Compound	Symmetry	measured	Theory	Remark	Result
BSn3Th5	P63/mcm	-	r2SCAN	-	net magnetic moment μ 0.0 μB per atom
HfN2W	P63/mmc	-	r2SCAN	-	formation energy -1.0 eV atom⁻¹
Ga2Ni9Re	P4/mmm	-	r2SCAN	the magnetic order is undecided	maximum atomic magnetic moment μ_max 0.30 μB; saturation magnetisation μ_0M_s 0.06 T; absolute DOS spin polarization at E_F 5 %; energy advantage of parallel spin alignment over the best alternative arrangement 1 meV per magnetic atom
Ba2CuI2O2	C2/m	-	r²SCAN+rVV10	-	net magnetic moment μ 0.0 μB per atom
CrRuCl6	P-62m	-	r²SCAN+U	-	ρ 3.01 g/cc; energy relative to competing phases 26 meV atom⁻¹
AgBiP2Se6	R3	AgBiP2Se6 (R-3): smallest direct gap 1.67 eV (at 20 K, by thermoreflectance, on a thin flake)	HSE06	-	calculated minimum vertical gap between the valence and conduction bands 2.29 eV
ordered RbAlSe1.5S0.5	P-1	-	r²SCAN+rVV10	-	net magnetic moment μ 0.0 μB per atom
AgCuSe	C2/m	-	r²SCAN+rVV10	-	incompressibility 49 GPa